Simulation summary

| crystal | symmetry | system | experiment | theory | remark | result |
|---|---|---|---|---|---|---|
| BaCu2PI | I4mm | on the lattice of BaCu2PBr | - | GGA-PBE | - | mean distance to the nearest neighbour 2.665 Å; mean distance from the I site to its 9 nearest neighbours 3.467 Å |
| HfTa<sub>2</sub>ZrSi<sub>4</sub> | Pmm2 | +3% equibiaxial strain in (001) | - | DFT-LDA | - | volume 16.7 Å³/atom |
| Cs2SnI6 | Fm-3m | +0.5% biaxial strain in the (110) plane | unstrained Cs2SnI6 (Fm-3m): volume = 43.67 Å³/atom (293 K, diffraction) | r²SCAN+D3(BJ)-ATM | - | volume 44.9 Å³/atom |
| NdTiO<sub>2</sub>S | P4/mmm | - | - | MACE-MPA-0 (machine-learned potential) | without LO-TO splitting | highest zone-center phonon frequency 367 cm-1 |